We ran HSEsol on InGa15Te8Se32 (I-4) and found that its volume per atom is 25.9 Å³ per atom.

When Mg26PdSe27 (Fm-3m) is calculated with B3LYP, the volume per atom is 21.1 Å³ per atom.

We ran HSE06 on RbKCO₃ (P2₁/c, no. 14) and found that its volume per atom is 16.9 Å³ per atom.

When LiCaN (Pnma, no. 62) is calculated with r2SCAN, the volume per atom is 14.1 Å³ per atom.

When Tb₂PtZn (P2₁/m, no. 11) is calculated with r2SCAN, the volume per atom is 22.6 Å³ per atom.

We ran r2SCAN on CrNi15Sb4 (P4/mmm) and found that its volume per atom is 12.3 Å³ per atom.

In the lab, BaAl2Ge2 (Pnma) shows a volume of 23.98 Å³/atom (diffraction). We ran r²SCAN+rVV10 on BaAl₂Ge₂ (Pnma, no. 62) and found that its volume per atom is 23.9 Å³ per atom.

As measured, SrTi2O5 (Cmm2) has a volume of 24.65 Å³/atom (diffraction). We ran r2SCAN on SrTi₂O₅ (C2, no. 5) and found that its volume per atom is 12.2 Å³ per atom.

When ThMo2Ge2C (P4/mmm) is calculated with r²SCAN+rVV10, the volume per atom is 16.5 Å³ per atom.

When FeGa2O4 (Imma) is calculated with HSE06, the volume per atom is 10.4 Å³ per atom.

When CaSn (Cmcm, no. 63) is calculated with r2SCAN, the volume per atom is 30.3 Å³ per atom.

When YSc₁₅In₃₂O₇₂ (P3, no. 143) is calculated with r2SCAN, the volume per atom is 12.5 Å³ per atom.

We ran r2SCAN on AgBiPtS₂ (Cmc2₁, no. 36) and found that its volume per atom is 22.1 Å³ per atom.

When C2H6O2Se (C2/c) is measured, the volume is 10.22 Å³/atom (243 K, diffraction). When C₂H₆O₂Se (C2/c, no. 15) is calculated with r²SCAN+rVV10, the volume per atom is 9.9 Å³ per atom.

We ran r2SCAN on AgSn2Sb3 (Cc) and found that its volume per atom is 34.1 Å³ per atom.

When NH₄PbCl₃ (Pnma, no. 62) is calculated with r²SCAN+rVV10, the volume per atom is 16.4 Å³ per atom.

When Ta₂V₃Mn (R-3m, no. 166) is calculated with r2SCAN, the volume per atom is 14.4 Å³ per atom.

When LaMgPdSi₂ (P4/nmm, no. 129) is calculated with r²SCAN+rVV10, the volume per atom is 19.9 Å³ per atom.

We ran r²SCAN+rVV10 on Ga₂SiTe (I-42d, no. 122) and found that its volume per atom is 25.5 Å³ per atom.

When BeGeAsP (Cc, no. 9) is calculated with r²SCAN+rVV10, the volume per atom is 18.4 Å³ per atom.

When Sr₃GeS₄ (R3m, no. 160) is calculated with r²SCAN+rVV10, the volume per atom is 26.4 Å³ per atom.

When Cd₃₁MoSe₃₂ (Pm-3m, no. 221) is calculated with r2SCAN, the volume per atom is 22.9 Å³ per atom.

Measurements on AgInS2 (I-42d) find a volume of 24.16 Å³/atom (diffraction). When chalcopyrite AgInS2 (I-42d) is calculated with HSE06+D3, the volume per atom is 23.7 Å³ per atom.

We ran r2SCAN on HoNiCu₄ (P-6m2, no. 187) and found that its volume per atom is 14.0 Å³ per atom.

Experiment gives Ca (Fm-3m) a volume of 43.93 Å³/atom (298 K, diffraction). When fcc calcium metal (spin-restricted) is calculated with r2SCAN, the volume per atom is 43.1 Å³ per atom.

We ran r²SCAN+U on SrMnO2I (Cmcm) and found that its volume per atom is 21.6 Å³ per atom.

We ran r²SCAN+rVV10 on C₆H₈N₄S (P2₁/c, no. 14) and found that its volume per atom is 9.8 Å³ per atom.

When KPbF5 (C2/c) is calculated with r2SCAN, the volume per atom is 20.5 Å³ per atom.

We ran r2SCAN on Ho4Ni10Al21 (C2/m) and found that its volume per atom is 15.1 Å³ per atom.

Experiment gives CdSO4 (Pmn21) a volume of 12.12 Å³/atom (diffraction). When cadmium(II) sulfate (CdSO₄) (Cmcm, no. 63) is calculated with HSE06, the volume per atom is 13.4 Å³ per atom.

We ran optB88-vdW on Ge₃Te₄ (R-3m, no. 166) and found that its volume per atom is 28.3 Å³ per atom.

We ran r²SCAN+rVV10 on ZrGeTe₃ (C2/m, no. 12) and found that its volume per atom is 31.0 Å³ per atom.